Computed values

* Ti5As6 (C2/m): a learned potential, on a structure that the potential relaxed and DFT didn't volume of the MLFF-optimized structure without DFT optimization 17.98 Å³/atom, E_f (MLIP energy and geometry, not DFT-relaxed) -0.828 eV per atom, ML-potential decomposition energy (negative if stable, structure relaxed by the potential and not by DFT) 74 meV/atom
* Mo4Mn3K2O16 (P-3): a learned potential, on a structure that the potential relaxed and DFT didn't volume of the MLFF-optimized structure without DFT optimization 16.82 Å³/atom, E_f (MLIP energy and geometry, not DFT-relaxed) -2.079 eV per atom, ML-potential decomposition energy (negative if stable, structure relaxed by the potential and not by DFT) 74 meV/atom
* FeBiPbS4 (P2/c): a learned potential, on a structure that the potential relaxed and DFT didn't volume of the MLFF-optimized structure without DFT optimization 24.31 Å³/atom, E_f (MLIP energy and geometry, not DFT-relaxed) -0.352 eV per atom, ML-potential decomposition energy (negative if stable, structure relaxed by the potential and not by DFT) 125 meV/atom
* FeBO3 (Cmcm): a learned potential, on a structure that the potential relaxed and DFT didn't volume of the MLFF-optimized structure without DFT optimization 9.27 Å³/atom, E_f (MLIP energy and geometry, not DFT-relaxed) -2.181 eV per atom, ML-potential decomposition energy (negative if stable, structure relaxed by the potential and not by DFT) 53 meV/atom [experiment: FeBO3 (R-3c): volume = 8.95 Å³/atom (diffraction)]
* Li6SnSi (R3m): a learned potential, on a structure that the potential relaxed and DFT didn't volume of the MLFF-optimized structure without DFT optimization 15.94 Å³/atom, E_f (MLIP energy and geometry, not DFT-relaxed) -0.276 eV per atom, ML-potential decomposition energy (negative if stable, structure relaxed by the potential and not by DFT) 79 meV/atom
* Y3BO6 (Cmc21): a learned potential, on a structure that the potential relaxed and DFT didn't volume of the MLFF-optimized structure without DFT optimization 12.02 Å³/atom, E_f (MLIP energy and geometry, not DFT-relaxed) -3.674 eV per atom, ML-potential decomposition energy (negative if stable, structure relaxed by the potential and not by DFT) 80 meV/atom